Computed values

Calculations on a B20 FeSi(001) slab (11.1 Å film) with DFT-PBE (remark: doubtful: it includes the strain energy of another functional's geometry) yield a surface formation energy of 2.38 J m⁻².
Calculations on LaNiSnH2 (space group P63/mmc, no. 194) with DFT-r2SCAN yield an atomic volume of 14.8 Å3/atom.
Calculations on a neutral S vacancy (next to 2 Mo and 1 Nb) in a sheet of NbMoReS6 (27-atom cell) with DFT-HSE06 yield a calculated largest spacing between adjacent energy levels near the Fermi level of 1.428 eV and a calculated E_LUMO − E_HOMO of 1.428 eV.
Calculations on a NiAgCu2(100) slab (space group I-4m2, no. 119) (7.4 Å film) with DFT (LDA) (remark: doubtful: it includes the strain energy of another functional's geometry) yield a surface formation energy of 1.86 J m⁻².
With DFT-PBEsol, we obtain for a Sr2AuC(001) slab (space group Cmcm, no. 63) (10.0 Å film) a DOS within ~0.2 eV of E_F of 0.990 states/eV per atom.
With DFT-r2SCAN, we obtain for ordered Al0.6In0.2Ga0.2As (space group Pm, no. 6) a formation enthalpy of -0.53 eV per atom.
Calculations on Ga2AlN3 (space group Cm) with DFT-PBE yield a static dielectric constant ε_0 of 10.1.
Calculations on an AgAl(11-20) slab (space group R-3m, no. 166) (7.4 Å film) with DFT-PBE yield a vacuum work function of 4.36 eV.
Calculations on Ti2MoAl (space group Fm-3m) with DFT-PBE yield a DOS within ~0.2 eV of E_F of 0.707 states/eV per atom and a Fermi-surface average of v_F of 3.152 10⁵ m/s.
Calculations on HfSn (space group R-3m, no. 166) with DFT-PBEsol yield a formation enthalpy of -0.24 eV per atom.
With RPBE, we obtain for LiCuAl10O16 (space group P2/m, no. 10) (remark: doubtful: it includes the strain energy of another functional's geometry) a formation enthalpy of -2.57 eV per atom.
With DFT-PBE, we obtain for IrMoO5 (space group Amm2, no. 38) an a of 3.775 Å, a b-axis lattice constant of 3.936 Å, a cell parameter along the c axis of 12.46 Å, a crystal density of 6.606 g cm⁻³, an average nearest-neighbor distance of 1.894 Å and a shortest interatomic distance d_min of 1.783 Å.
With DFT-HSE06, we obtain for the (100) surface of K2PdAs2 (space group Cmcm) (13.2 Å film) a calculated E_g^dir of 1.062 eV.
With DFT-PBE, we obtain for a neutral Mo vacancy in rutile MoO2 (space group P42/mnm) (24-atom cell, O-rich) (remark: doubtful) a formation energy of -4.78 eV.
With DFT-PBE, we obtain for a Cs_{i} (q = 0) center in CsCl-type CsH (space group Pm-3m, no. 221) (32-atom cell) a largest displacement of a host atom of 1.065 Å.
Calculations on ordered In0.5Ga0.5AlO3 (space group R3, no. 146) with DFT-PBE (remark: doubtful) yield a hole effective mass m_h* harmonically averaged over directions of 1.661 m0.
With DFT-r2SCAN, we obtain for ordered Al0.25In0.75P0.5As0.5 (space group Fmm2, no. 42) a m_e* of 0.09 m0.
Calculations on a β-Sn3N4(0001) slab (3.5 Å film) with DFT-PBE yield a CBM depth below vacuum of 4.91 eV.
When bulk Tl (P63/mmc) is measured, the band gap is 0 eV (a metal, no gap). Calculations on the (111) surface of Tl (space group Im-3m) (16.1 Å film) with DFT-PBE yield a calculated electronic band gap of 0.00 eV.
With DFT-HSE06, we obtain for an IrSbS(100) slab (space group Pmn21, no. 31) (7.7 Å film) (remark: doubtful: the step to a band edge, which was taken from another method's bands, may not hold here) a calculated E_g^dir of 0.294 eV.
Measurements on Al0.5In0.5P (alloy, F-43m) find a smallest direct gap of 2.69 eV (film, 5 K). Calculations on CuPt-ordered InAlP2 (space group R3m) with HSE03 yield a calculated E_g^dir of 2.279 eV.
Calculations on CaY2TeSe3 (space group Pm, no. 6) with PET-OMat-S (machine-learned potential) yield an atomic volume of 30.4 Å3/atom.
With MACE-MPA-0 (machine-learned potential), we obtain for an AlCu(010) slab (space group P21/m, no. 11) (4.1 Å film) a surface formation energy of 1.29 J m⁻².
Calculations on an alpha-NaS(10-10) slab (space group P-62m, no. 189) (11.1 Å film) with DFT-HSE06 yield a calculated electronic band gap of 1.45 eV.